DFT results

formula & symmetry & method & result & observed \\
\hline
Al2Te3 & R-3c & HSE06 hybrid DFT & computed minimum direct band gap 0.89 eV; computed energy gap including spin-orbit interaction 0.63 eV & Al2Te3 (hexagonal, P63mc): band gap = 2.3 eV; Al2Te3 (phase not stated): band gap = 2.4 eV \\
monoclinic Ag2P3 & C2/m, monoclinic & HSE06 hybrid DFT & computed minimum direct band gap 1.56 eV; computed energy gap including spin-orbit interaction 1.00 eV & - \\
wurtzite AlN & - & HSE06 hybrid DFT & computed minimum direct band gap 5.60 eV & band gap = 6.2 eV (wurtzite, 298 K) \\
cubic CdPo & F-43m, cubic & HSE06 hybrid DFT & computed minimum direct band gap 0.18 eV & - \\
tetragonal CuRbO & I4/mmm, tetragonal & HSE06 hybrid DFT & computed minimum direct band gap 2.75 eV & - \\
wolframite-type WMgO4 & - & HSE06 hybrid DFT & computed minimum direct band gap 4.94 eV; computed energy gap including spin-orbit interaction 4.86 eV & band gap = 4.06 eV (wolframite, monoclinic) \\
monoclinic In4Se3S2 & P21/m, monoclinic & HSEsol & computed minimum direct band gap 1.29 eV; theoretical density 5.36 g/cm3; ΔE vs. competing phases 65 meV/atom & - \\
tetragonal CdCu2SiS4 & I-42m, tetragonal & HSE06 hybrid DFT & computed minimum direct band gap 2.30 eV; computed energy gap including spin-orbit interaction 2.29 eV; theoretical density 4.23 g/cm3; ΔE vs. competing phases -28 meV/atom & CdCu2SiS4 (Pmn21): band gap = 2.52 eV (powder, UV/Vis/NIR diffuse reflectance); CdCu2SiS4 (orthorhombic, Pmn21): band gap = 2.45 eV, density = 4.27 g/cm³ (X-ray density) \\
BiSbTe3 & R3m & HSE06 hybrid DFT & computed minimum direct band gap 0.43 eV & - \\
triclinic RbSb2Se4 & P-1, triclinic & HSE06 hybrid DFT & computed minimum direct band gap 2.02 eV & - \\
orthorhombic Ga2Sr3N4 & Pnna, orthorhombic & HSE06 hybrid DFT & computed minimum direct band gap 2.76 eV; computed energy gap including spin-orbit interaction 2.76 eV & - \\
Na2YSn(PO4)3 & Cc & HSE06 hybrid DFT & computed minimum direct band gap 4.63 eV; computed energy gap including spin-orbit interaction 4.63 eV; theoretical density 3.40 g/cm3; ΔE vs. competing phases 36 meV/atom & - \\